Computed values

## AlN, using the r²SCAN-relaxed structure
G0W0@r2SCAN results
calculated band gap E_g: 6.40 eV
experimental value: band gap = 6.2 eV (wurtzite, 300 K, direct)

## CeOs4P12 (Im-3)
HSE results
calculated band gap E_g: 0.08 eV
experimental value: optical gap = 0.3 eV (filled skutterudite, optical)

## rhombohedral TlBiS2 (No. 166)
rVV10 results
calculated band gap E_g: 0.34 eV
experimental value: band gap = 0.4 eV

## tetragonal CsAuBr3 perovskite (I4/mmm)
r2SCAN+rVV10, corrected for spin-orbit coupling results
calculated band gap E_g: 0.40 eV
experimental value: band gap = 1.6 eV (optical measurement)

## scheelite LiYF4, using the r²SCAN-relaxed structure
LC-ωPBE results
calculated band gap E_g: 16.03 eV
experimental value: optical gap = 10.7 eV (single crystal, reflection spectra)

## Li4GeS4 (Pnma)
r2SCAN+D4 results
calculated band gap E_g: 2.95 eV
experimental value: band gap = 4.13 eV (orthorhombic)

## rock-salt BaSe (Fm-3m), on the r2SCAN+rVV10 structure
HSE06, changed by as much as spin-orbit coupling changes the semilocal one results
calculated band gap E_g: 2.67 eV
experimental value: band gap = 3.42 eV (NaCl type, single crystal, 2 K, indirect, X conduction band to Gamma valence band)

## RbBa2P5O15 (Pc)
r2SCAN+D3 results
calculated band gap E_g: 6.05 eV